formula, space group, case, method, remark, result, expt.
ScNbNi2Sn2, I-42d, -, r2SCAN+rVV10, -, bulk modulus K 135 GPa, -
monoclinic HfO2, P21/c, -, DFT (LDA), -, net magnetization 0.00 μB/atom, -
calcium peroxide (CaO2), Pa-3, -, DFT-r2SCAN, -, density 3.02 g/cc; energy relative to the most stable decomposition products 67 meV/atom; cohesion energy 4.68 eV/atom, CaO2 (I4/mmm): density = 3.23 g/cm³
PtC6N4H12Cl2, P-1, -, r2SCAN+rVV10, -, mean atomic volume 10.6 Å³/atom, "volume = 11.15 Å³/atom (100 K, diffraction)"
cubic perovskite strontium ferrate(IV), -, (100) facet, DFT-r2SCAN, "on the FeO2 side of (100), N next to Fe, H to O", NH3 dissociated-state energy with the fragments next to each other (r2SCAN meta-GGA) -0.52 eV, -
Be8Cd7ZnSn16P32, P-4, (111) facet, DFT-r2SCAN, may be polar, E_surf 0.87 J/m^2, -
Lu3C2Sb, P6_3/mmc, -, DFT-r2SCAN, -, elastic shear modulus 47 GPa; E 122 GPa, -
Mn4FeCo3, Immm, -, DFT-r2SCAN, -, elastic shear modulus 94 GPa; E 232 GPa, -
NiCoCr4S8, F-43m, -, DFT-r2SCAN, -, E_form -0.92 eV/atom, -
Ca2LaGeN, P4/mmm, -, r2SCAN+rVV10, -, elastic shear modulus 56 GPa; E 134 GPa, -
Mn6Ni16As7, Fm-3m, -, DFT-r2SCAN, -, density 8.33 g/cc; energy relative to the most stable decomposition products 4 meV/atom; cohesion energy 4.23 eV/atom; DOS at E_F 0.42 per eV per atom, -
GeSiS3, P2_1/c, -, r2SCAN+rVV10, -, exfoliation energy normalised by in-plane area 17.1 meV/Å²; exfoliation energy per unit area without the van der Waals term 3.92 meV/Å², -